DFT results

Calculations on orthorhombic strontium monosilicide (SrSi) in Cmcm with DFT-PBEsol (remark: doubtful) yield a ⟨v_F⟩ of 3.596 10⁵ m/s.
Calculations on tetragonal WSiAs in P4/nmm (same cell size and shape as NbSiAs) with DFT-r2SCAN yield a ρ_0 × λ (∥ c) of 16.93 10⁻¹⁶ Ω m².
Calculations on berndtite (tin disulfide) in P-3m1 ((0001) in-plane biaxial strain of -1%) with B3LYP yield a theoretical bandgap of 2.6 eV. Experimentally, unstrained SnS2 (berndtite, P-3m1) has a band gap of 2.1 eV.
With GFN1-xTB (tight binding), we obtain for diamond cubic tin ((110) in-plane biaxial strain of +2.25%) a cell volume per atom of 35 Å^3/atom. In the lab, unstrained Sn (Fd-3m) shows a volume of 34.19 Å³/atom (diffraction).